| Compound | Space group | Case | observed | Functional | Result |
|---|---|---|---|---|---|
| Li5SbO5 | C2/m | - | - | r2SCAN | calculated VBM–CBM gap 3.91 eV |
| Heusler Ni2FeSi | - | double counting: fixed, bands: r2scan, kelvin: 600 | - | r2SCAN+DMFT at 600 K with a fixed double counting, paramagnetic | DMFT bandgap E_g in the PM phase 0.0 eV; largest long-lived local moment along one axis in paramagnetic DMFT 2.22 Bohr magnetons; max. local √⟨m_z²⟩ (DMFT) 2.53 Bohr magnetons |
| L21 Co2TiGe | - | - | formation enthalpy -237 kJ/mol, or -0.615 eV per atom (give or take 0.039, at 298 K, by direct synthesis calorimetry) | r2SCAN | formation energy -0.50 eV atom⁻¹ |
| Sc2GeSe | I41/amd | - | - | r2SCAN | atomic volume 20.8 A^3/atom |